WC predicts that alpha-LiGaO2 (space group R-3m) (+2.4% uniaxial strain along [11-20]) has a calculated E_gap of 3.78 eV. Experiment gives unstrained LiGaO2 (Pna21) a band gap of 5.6 eV (powder, optical band gap). LAK predicts that BiSbS3 (space group R3m) (+3% uniaxial strain along [1-100]) has a calculated E_gap of 0.76 eV. PBE predicts that ordered Sn0.5Ge0.5O2 (space group #65) (ε_[100] = +1.5%, uniaxial) has a calculated E_gap of 0.90 eV. PBE predicts that a sheet of GeSc2Se2Te2 (remark: doubtful: the gap is so narrow that the bands may be crossed or inverted) has a calculated E_gap of 0.11 eV.